Simulation summary

Crystal & Space group & Functional & Bulk modulus [GPa] & experimental value \\
\hline
aluminum orthoarsenate & No. 65 & DFT-r2SCAN & 237 & AlAsO4 (low-quartz type, P3121): bulk modulus = 36 GPa (single crystal, single-crystal X-ray diffraction in diamond-anvil cell) \\
LuCu$_6$Ta$_7$O$_{22}$ & No. 5 & r²SCAN+U & 211 & - \\